When the (110) surface plane of Au4Al3 in I4/mmm (9.8 Å thick film) is calculated with DFT-r2SCAN, the calculated VBM–CBM gap is 0.00 eV. When the (11-20) surface plane of ordered Cs0.5K0.5CdSb in P-3m1 (7.2 Å thick film) is calculated with TASK, the calculated VBM–CBM gap is 1.48 eV. We ran HSE12s on a two-dimensional (2D) nanosheet of Sn2TeS6 in P-31m (thickness 1 layer) and found that its calculated VBM–CBM gap is 1.71 eV. We ran HISS on the (10-10) surface plane of Y3NiZn2Al3 in P-62m (12.0 Å thick film) and found that its calculated VBM–CBM gap is 0.00 eV. We ran HISS+SOC on the (100) surface plane of NaAgF2 in R-3m (13.6 Å thick film) and found that its calculated VBM–CBM gap is 4.23 eV. When the (100) surface plane of SrNiSiN in P4/nmm (3.7 Å thick film) is calculated with DFT-r2SCAN, the calculated VBM–CBM gap is 0.00 eV. We ran WC on Zn4Ag3 in I4/mmm and found that its calculated VBM–CBM gap is 0.00 eV. In the lab, WSSe (P3m1) shows an optical gap of 1.89 eV (film, 1 layer, 4 K, reflectance contrast and photoluminescence). We ran mTASK on WSSe in Pnnm and found that its calculated VBM–CBM gap is 1.49 eV.